Crystal; Space group; Case; Method; Mean atomic volume [Å³ per atom]; experimental value
CuAl2-type Ta2Ni; I4/mcm; -; SevenNet-l3i5 (machine-learned potential); 15.7; volume 15.55 Å³/atom (diffraction)
Ba2CdSeO6; Fm-3m, No. 225; -; MS2; 13.7; -
HfTiAl6; P4/mmm, No. 123; -; MACE-MPA-0 (machine-learned potential); 16.2; -
TiIr2Cu; I4/mmm; -; r2SCAN meta-GGA; 13.8; -
TaNb2MoP4; P3m1, No. 156; -; HISS; 15.1; -
Cs2NaInI4; P2/m, No. 10; under biaxial strain of +2% in the (001) plane; r2SCAN meta-GGA; 48.7; -
1T-hafnium(IV) sulfide; P-3m1, No. 164; under biaxial strain of +1.5% in the (0001) plane; PET-OMat-S+D3(BJ) (machine-learned potential); 22.0; -
CsYRuH6; F-43m, No. 216; -; r2SCAN meta-GGA; 12.8; -